DFT results

Calculations on wurtzite ZnO in P63mc with GW (G0W0@PBE) yield a calculated minimum direct band gap of 2.015 eV. Experimentally, it has a band gap of 3.2 eV (wurtzite).

Calculations on ZnSnO3 in R32 (biaxial ε∥ = -1.2%, (0001) plane) with PBEsol+D3(BJ) yield a calculated minimum direct band gap of 1.002 eV. When unstrained ZnSnO3 (R-3) is measured, the band gap is 3.7 eV (powder, optical absorption).